[r2SCAN meta-GGA] karelianite (V2O3): cell volume per atom = 10.1 Å³/atom [measured: volume = 9.86 Å³/atom (diffraction)]
[r²SCAN-L] Pd3Ti3Ge2Si in No. 189: cell volume per atom = 15.4 Å³/atom
[PET-OMAD-S (machine-learned potential)] AgCuSiSSe2 in No. 4: cell volume per atom = 20.7 Å³/atom
[r2SCAN meta-GGA] VCsSe2 in No. 15: cell volume per atom = 35.0 Å³/atom
[r2SCAN meta-GGA] alpha-CV2: cell volume per atom = 10.8 Å³/atom [measured: volume = 10.99 Å³/atom (diffraction)]
[DFT (PBEsol)] Fe3Pt2Ni5 in P4/mmm: cell volume per atom = 11.7 Å³/atom
[DFT (PBEsol)] Cr6Rh5Pt in Immm (remark: doubtful): cell volume per atom = 12.6 Å³/atom
[r²SCAN+D3(BJ)-ATM+SOC] CaMgAu5 in I-4m2: cell volume per atom = 19.0 Å³/atom
[r2SCAN meta-GGA] CoTaTi2 in No. 123: cell volume per atom = 15.2 Å³/atom
[DFT (PBEsol)] Ba4TeI4 in No. 12: cell volume per atom = 44.0 Å³/atom
[DFT (PBEsol)] CoZr2Si in No. 26: cell volume per atom = 16.8 Å³/atom
[DFT (PBEsol)] Cu6La2Sr in No. 191: cell volume per atom = 20.2 Å³/atom
[PET-OMat-S (machine-learned potential)] beta-MoB in No. 63: cell volume per atom = 10.4 Å³/atom [measured: MoB (I41/amd): volume = 10.23 Å³/atom (diffraction)]
[rigid-ion Morse (force field)] AlCrMgO4 spinel in No. 74: cell volume per atom = 9.8 Å³/atom
[r2SCAN meta-GGA] Ti6CuGa2 in P-62m: cell volume per atom = 16.1 Å³/atom
[r2SCAN meta-GGA] SnAlZn2Ca in No. 22: cell volume per atom = 20.8 Å³/atom
[DFT (PBEsol)] GaRhVTi in No. 216: cell volume per atom = 14.1 Å³/atom
[DFT (PBEsol)] CuPt2Hf in No. 59: cell volume per atom = 15.2 Å³/atom
[r2SCAN meta-GGA] alpha-PbO2 in Pbcn: cell volume per atom = 13.7 Å³/atom [measured: volume = 13.49 Å³/atom (diffraction)]
[DFT (PBEsol)] CuNaRbAs in No. 11: cell volume per atom = 26.5 Å³/atom
[DFT (PBEsol)] AgNa2PO4 in No. 121: cell volume per atom = 13.6 Å³/atom
[DFT (PBEsol)] LiAl2In3S4Se4 in P-4: cell volume per atom = 24.4 Å³/atom
[MACE-MPA-0 (machine-learned potential)] CuNiCo4 in No. 156: cell volume per atom = 11.1 Å³/atom
[optPBE-vdW] GeO2 in No. 12: cell volume per atom = 10.2 Å³/atom [measured: GeO2 (P42/mnm): volume = 9.26 Å³/atom (diffraction)]
[rVV10] Bi5SbSe3Te6 in No. 8: cell volume per atom = 34.0 Å³/atom
[PET-OMat-S+D3(BJ) (machine-learned potential)] GaInS2Se in No. 8: cell volume per atom = 24.4 Å³/atom
[DFT (PBEsol)] RhBaGe3 in No. 107: cell volume per atom = 20.6 Å³/atom
[r2SCAN meta-GGA] tetragonal IrTi: cell volume per atom = 14.9 Å³/atom [measured: volume = 15.21 Å³/atom (diffraction)]
[DFT (PBEsol)] ordered Bi2S1.5Se1.5 in No. 26: cell volume per atom = 25.7 Å³/atom
[DFT (PBEsol)] Mg2GeSe4 in No. 227: cell volume per atom = 22.8 Å³/atom
[AM05] AgCuBaO2 in No. 15: cell volume per atom = 17.2 Å³/atom
[rigid-ion Morse (force field)] SnGeSi2O8 in Pm: cell volume per atom = 9.5 Å³/atom